Calculated properties

r2SCAN run on BiGdO3 (No. 194) finished: bulk modulus = 128 GPa
r2SCAN run on FeMn2B2 (No. 127) finished: bulk modulus = 222 GPa
r2SCAN+rVV10 run on CdSn2As2 (R-3m) finished: bulk modulus = 59 GPa
r2SCAN run on Fe4Mo4GeSi3 (No. 6) finished: bulk modulus = 203 GPa
r2SCAN run on ilmenite-type VCuO3 (No. 148) finished: bulk modulus = 168 GPa
r2SCAN+U+rVV10 run on Rh2Ga2FeCu3O9 (No. 187) finished: bulk modulus = 189 GPa
r2SCAN run on CdHgCs4AsP (No. 160) finished: bulk modulus = 14 GPa
r2SCAN+U run on vanadium dioxide(M2) finished: bulk modulus = 215 GPa; vs experiment: VO2 (C2/m): bulk modulus = 129.1 GPa (nanostructure, X-ray diffraction in a diamond anvil cell)
r2SCAN run on TcTi2O6 (No. 14) finished: bulk modulus = 232 GPa
r2SCAN run on Pd8V3Nb (No. 47) finished: bulk modulus = 184 GPa
r2SCAN run on Bi2InOsO7 (Amm2) finished: bulk modulus = 147 GPa
r2SCAN+rVV10 run on Co3RhBi4 (P-3m1) finished: bulk modulus = 93 GPa
r2SCAN+rVV10 run on ZnCdB2As4 (No. 121) finished: bulk modulus = 92 GPa
LDA run on Bi3RhCo (No. 65) finished: bulk modulus = 63 GPa
r2SCAN run on BiCo2O6 (P-31m) finished: bulk modulus = 127 GPa
r2SCAN run on CdTi3C2 (No. 164) finished: bulk modulus = 148 GPa
r2SCAN run on Nb5Hf3S4 (No. 12) finished: bulk modulus = 76 GPa
r2SCAN run on triiron tetraselenide (No. 12) finished: bulk modulus = 28 GPa
r2SCAN run on Cr2GeO5 (C2/c) finished: bulk modulus = 209 GPa
r2SCAN+U run on CaTi2O4-type ferroferric oxide finished: bulk modulus = 197 GPa; vs experiment: Fe3O4 (magnetite, Fd-3m): bulk modulus = 183 GPa (static compression)
r2SCAN+U run on FeCsO2 (No. 4) finished: bulk modulus = 38 GPa
r2SCAN run on PtCo2V (No. 59) finished: bulk modulus = 191 GPa
r2SCAN run on half-Heusler NiTiGe finished: bulk modulus = 160 GPa
r2SCAN run on Os6NbTaC2 (No. 123) finished: bulk modulus = 352 GPa